Calculated properties

compound  symmetry  case  functional  volume [Å³ per atom]  experimental value
MgCdSe$_{2}$  R3m  -  PET-MAD-S 1.6 (machine-learned potential)  28  -
Al$_{4}$PAs$_{3}$  Amm2  -  GFN1-xTB (tight binding)  22  -
Ni$_{3}$B (trinickel boride)  Pnma  -1.2% [010] uniaxial strain  r2SCAN  9  unstrained Ni3B (Pnma): volume 9.48 Å³/atom (293 K, diffraction)
buetschliite (K$_{2}$CaC$_{2}$O$_{6}$)  -  -  LDA+U  13  volume 13.76 Å³/atom (diffraction)
cubic perovskite CsCdF3  Pm-3m  +3% biaxial strain in the (111) plane  PBE  20  -
Al4Sb3As  P-43m  -  LDA  27  -
GeSb$_{2}$S$_{4}$  R3m  (0001) in-plane biaxial strain of -0.75%  rev-vdW-DF2  23  -
TaBiSb$_{2}$O$_{10}$  Pm  -  MACE-MPA-0 (machine-learned potential)  15  -
CdHg$_{4}$S$_{5}$  I-4m2  -  PBEsol  25  -
In$_{3}$Ga  Cmmm  (100) in-plane biaxial strain of -3%  PET-OMat-S (machine-learned potential)  25  -
GeSiO$_{4}$  Cmmm  +2% [100] uniaxial strain  rigid-ion Morse (force field)  9  -
α-scandium  -  -  PET-MAD-S 1.6 (machine-learned potential)  25  volume 24.97 Å³/atom (diffraction)
Ni$_{4}$Si$_{3}$Ge  Pm  (010) in-plane biaxial strain of -1.2%  PBEsol  12  -
rutile TiO2  P42/mnm  -1% biaxial strain in the (001) plane  PET-OMat-S+D3(BJ) (machine-learned potential)  10  unstrained TiO2 (P42/mnm): volume 10.40 Å³/atom (diffraction)
β-trisilicon tetranitride  P6$_{3}$/m  P63/m symmetry prior to optimization  PET-OMAD-S (machine-learned potential)  10  volume 10.40 Å³/atom (295 K, diffraction)
TmCr6Sn6  Cmmm  -  PBE  19  -
SnGe$_{7}$Se$_{8}$  Cm  -  r²SCAN+rVV10  24  -
C15 TaV$_{2}$  -  +1.6% [111] uniaxial strain  PET-OMat-S (machine-learned potential)  15  unstrained TaV2 (Fd-3m): volume 15.29 Å³/atom (diffraction)
Sc$_{2}$Hf$_{2}$Al$_{3}$  P6/mmm  -  PBEsol  19  -
Mg$_{4}$SSe$_{3}$  P-6m2  -  r2SCAN  24  -
hcp metallic silver  P6$_{3}$/mmc  (0001) in-plane biaxial strain of -3%  PBE  17  unstrained Ag (P63/mmc): volume 17.81 Å³/atom (diffraction)
TaNb$_{2}$N$_{3}$  P2/m  -  PBEsol  10  -
HfTaTi$_{2}$O$_{8}$  Pmmm  (001) in-plane biaxial strain of +1%  CHGNet 0.3.0 (machine-learned potential)  12  -
Pt$_{3}$Pd$_{3}$GeSi$_{2}$  Amm2  (001) in-plane biaxial strain of +2.4%  PBEsol  15  -